formula, symmetry, system, experiment, functional, computed Eg (direct) [eV]
scheelite strontium tungstate, "I4_1/a, no. 88", pressure: 6 GPa, -, PBE, 4.432
cubic barium zirconate, "Pm-3m, no. 221", +0.8% biaxial strain parallel to (110), "unstrained BaZrO3 (cubic perovskite, Pm-3m): smallest direct gap 4.89 eV (UV-visible transmittance)", HSE06@PBE, 5.133
Nb2TaPO10, "Pm, no. 6", -, -, TPSS, 1.662
Sb8Te3Se9, "Pm, no. 6", "[010] axis strained by +1%, remaining dimensions unchanged", -, HSE06, 0.912
ZnMgO2, "R3m, no. 160", -0.8% biaxial strain parallel to (0001), "ZnMgO2 (alloy, P63mc): band gap 4.5 eV (film)", HSE06@PBE, 3.364
3C-silicon carbide, -, -, "smallest direct gap 6.0 eV (3C, 298 K)", rev-vdW-DF2, 4.567
HgCu2Cl4, "I-42m, no. 121", -, -, PBEsol0, 1.572
CaC2-type strontium carbide, -, -, -, optB88-vdW, 2.431
hexagonal chromium disilicide, -, +2.4% uniaxial strain parallel to [0001], unstrained CrSi2 (P6222): smallest direct gap 0.67 eV (optical absorption), rSCAN, 0.812
Zn3Cd3SSe5, "P3m1, no. 156", -, -, RPBE, 0.831
Zr3HfO8, "P-42m, no. 111", +1% biaxial strain parallel to (001), -, HSE06@PBE, 6.078
Hf2GeSiO8, "C2/m, no. 12", -, -, HSE06@PBE, 3.560